rock salt TaC (No. 225), (110) surface, t_film = 11.1 Å
functional: DFT-LDA
computed electronic band gap: 0.0 eV

ordered CdS0.5Se0.5 (No. 156), (11-20) surface, t_film = 8.4 Å
functional: PBE+D3(BJ)
computed electronic band gap: 1.8 eV

rock-salt ZnO (Fm-3m), (110) surface, 9.1 Å film
functional: hybrid DFT (HSE06)
computed electronic band gap: 1.6 eV
experimental value: bulk ZnO (phase not stated): band gap 3.35 eV (bulk literature value)

α-GeSe (Pnma)
functional: HSE06@PBE
computed electronic band gap: 1.1 eV
experimental value: band gap 1.2 eV (optical)

FePdNi2 (No. 139), (100) surface, t_film = 3.6 Å
functional: DFT (PBEsol)
computed electronic band gap: 0.0 eV

Pb4Sn2S4TeSe (No. 38)
functional: PBEsol0
computed electronic band gap: 1.9 eV

CsGeBr3 (No. 140)
functional: DFT (PBE)
computed electronic band gap: 0.8 eV

delta′-Ti2N (I41/amd), (001) surface, 4.4 Å film
functional: optB86b-vdW
computed electronic band gap: 0.0 eV

zinc-blende InP (F-43m), (110) surface, 10.4 Å film
functional: HSE06@PBE
computed electronic band gap: 1.7 eV
experimental value: bulk InP (F-43m): band gap 1.42 eV

L21 MnCo2Sb, (110) surface, t_film = 8.4 Å
functional: DFT (PBEsol)
computed electronic band gap: 0.0 eV

InBiBr6, 2D sheet
functional: HSEsol
computed electronic band gap: 3.9 eV

Li2NbBiO6 (No. 148), (11-20) surface, t_film = 10.4 Å
functional: DFT (PBE)
computed electronic band gap: 1.0 eV

ZrTaC2 (No. 166), (10-10) surface, t_film = 4.6 Å
functional: DFT (PBEsol)
computed electronic band gap: 0.0 eV

CaCdI4 (No. 10)
functional: r2SCAN+rVV10
computed electronic band gap: 2.7 eV

Ti2TaNbSi8 (No. 6)
functional: DFT (r2SCAN)
computed electronic band gap: 0.0 eV

CaCdBi4O12 (No. 6)
functional: AM05
computed electronic band gap: 0.4 eV

Zr3WCoRuSi3 (Pm)
functional: DFT (PBE)
computed electronic band gap: 0.0 eV

ordered Sn0.5Ge0.5 (No. 216), (110) surface, slab thickness 6.5 Å, H-passivated
functional: hybrid DFT (HSE06)
computed electronic band gap: 1.7 eV

D022 CrNi3
functional: DFT (r2SCAN)
remark: not the ground state
computed electronic band gap: 0.0 eV

WVS4 (No. 59), 2D sheet, 1 monolayer
functional: rev-vdW-DF2
computed electronic band gap: 0.0 eV

InGa2PAs2 (P3m1), (11-20) surface, 10.3 Å film
functional: PBE0
computed electronic band gap: 2.2 eV

tetrataenite (NiFe), (110) surface, t_film = 7.0 Å
functional: WC
computed electronic band gap: 0.0 eV

B20 RuGe
functional: DFT-LDA
remark: doubtful: the gap is so narrow that the bands may be crossed or inverted
computed electronic band gap: 0.1 eV
experimental value: band gap 0.15 eV (B20 cubic, ceramic, electrical resistivity)

antifluorite Li2Se
functional: HSE06@PBE
computed electronic band gap: 3.8 eV